[r²SCAN] KNa2BN2 (I4/mmm): a = 4.202 angstrom, c-axis lattice parameter = 10.26 angstrom, ρ = 2.271 g/cm3, mean distance to the closest neighbouring atom = 1.978 angstrom [measured: a = 4.236, c = 10.301 Å (X-ray powder diffraction)]
[r²SCAN] B2 CoGa (Pm-3m), +1% biaxial strain in the (111) plane: a = 2.857 angstrom, ρ = 9.159 g/cm3, mean distance to the closest neighbouring atom = 2.448 angstrom, shortest Ga–neighbor distance in the first coordination shell = 2.448 angstrom, first-shell Ga bond distance (max.) = 2.483 angstrom, strain along the (111) plane normal = -0.602 % [measured: unstrained CoGa (CsCl (B2) type, Pm-3m): a = 2.87 Å]
[r²SCAN] SrCaPt3Zn (R3m): a = 5.624 angstrom, c-axis lattice parameter = 12.56 angstrom, ρ = 11.27 g/cm3, mean distance to the closest neighbouring atom = 2.789 angstrom, shortest Pt–neighbor distance in the first coordination shell = 2.646 angstrom, first-shell Pt bond distance (max.) = 3.236 angstrom
[r²SCAN] LuAl2Si2 (P-3m1), +1.6% isotropic strain within the (0001) plane: a = 4.230 angstrom, c-axis lattice parameter = 6.325 angstrom, ρ = 4.830 g/cm3, mean distance to the closest neighbouring atom = 2.594 angstrom, shortest Si–neighbor distance in the first coordination shell = 2.511 angstrom, first-shell Si bond distance (max.) = 2.514 angstrom